DFT results

CoNb6 (I4/mmm), -0.75% uniaxial strain along [001] by DFT (PBEsol) → mean atomic volume 16.3 A^3/atom
orthorhombic mercury oxide by PET-OMat-S+D3(BJ) (machine-learned potential) → mean atomic volume 16.9 A^3/atom; vs expt.: volume 16.07 Å³/atom (diffraction)
Ag₅PdAl (#1), at 16 GPa by r2SCAN meta-GGA → mean atomic volume 14.9 A^3/atom
Ta₆V₂Au (#71) by HSE12s → mean atomic volume 16.9 A^3/atom
HgZn₆S₇ (#160) by r2SCAN meta-GGA → mean atomic volume 20.4 A^3/atom
La₃LuSc₂O₉ (#156), under biaxial strain of -2% in the (0001) plane by r2SCAN meta-GGA → mean atomic volume 13.8 A^3/atom
LaCuAuGe₂ (#119) by PET-OMAD-S (machine-learned potential) → mean atomic volume 19.0 A^3/atom
C10H6N4O4 (Fmmm), at 0.5 GPa by r2SCAN+D3(BJ) → mean atomic volume 9.2 A^3/atom; vs expt.: C10H6N4O4 (Fmmm) at ambient pressure: volume 9.86 Å³/atom (293 K, diffraction)